zinc blende BP(110) (space group F4̄3m), 16.0 Å thick film by PET-OMat-S (machine-learned potential) => surface formation energy 1.92 J/m^2
SiO₂ (space group P1), Ga dopant on a Si site (GaSi) (site 2 of 4), site fraction 1/8 by DFT-PBEsol => calculated largest eigenvalue gap in the neighborhood of the Fermi level 5.297 eV, calculated ε(lowest unoccupied) − ε(highest occupied) 0.000 eV [observed: undoped SiO2 (phase not stated): band gap = 9.0 eV (300 K)]
GeSiO4 (space group P21/c) by HSE06@PBE => calculated energy gap 4.57 eV
rock salt TiC (space group Fm3̄m) by DFT-PBE => length of lattice vector a 4.334 Å, density 4.885 g/cc, mean nearest-neighbour distance 2.167 Å, min. internuclear distance 2.167 Å [observed: a = 4.329 Å (fcc), density = 4.938 g/cm³ (NaCl type, X-ray density)]
ordered Mg₀.₂₅Zn₀.₇₅F₂ (space group Immm) by SevenNet-l3i5+D3(BJ) (machine-learned potential) => polycrystalline shear modulus in the Voigt-Reuss-Hill approximation 35.78 GPa, E_VRH 96.07 GPa, Γ-point frequency of the computational cell's topmost phonon branch 499.8 cm-1, ΔH_mix relative to MgF₂ (P42/mnm) and ZnF₂ (P42/mnm) 3.371 meV/atom, polycrystalline Poisson's ratio ν (Hill average) 0.343, polycrystalline longitudinal elastic wave velocity vl 5.840 km s⁻¹
SnZrTe (space group P4/nmm) by DFT-PBE => length of lattice vector a 4.106 Å, lattice constant c 8.797 Å [observed: a = 4.055, c = 8.711 Å]
NiCo₂Ir (space group P3m1), Li dopant on a Ni site (LiNi), dopant: Li, 25% by DFT-PBE => electronic density of states near the Fermi level (within about 0.4 eV) 1.123 states/eV per atom, degree of spin polarisation around EF -27.99 %, net spin magnetisation per cell 15.58 μB, largest on-site spin moment 1.719 μB
Nb2Mo3 (space group C2/m) by DFT-PBE => length of lattice vector a 13.23 Å, b-axis lattice constant 4.531 Å, lattice constant c 2.796 Å, density 9.482 g/cc, mean nearest-neighbour distance 2.759 Å, conventional unit-cell parameter β 98.13 deg
NbTa₂C₃ (space group Immm) by PET-OMat-S (machine-learned potential) (remark: without LO-TO splitting) => highest Γ-point phonon frequency 609 cm-1
ordered Mg₀.₅Cd₀.₂₅Zn₀.₂₅O(112̄0) (space group R3m), 4.7 Å thick film by DFT-PBE => valence band maximum below the vacuum level 5.27 eV
MgSr₂B₂O₆(100) (space group C2/m), 8.0 Å thick film by r2SCAN+rVV10 => valence band maximum below the vacuum level 4.67 eV
vulcanite CuTe, isolated sheet, 1-layer by r2SCAN+D3(BJ) => mean nearest-neighbour distance 2.585 Å, vertical distance between the top and bottom atoms 3.817 Å, length of lattice vector a 3.249 Å, b-axis lattice constant 3.943 Å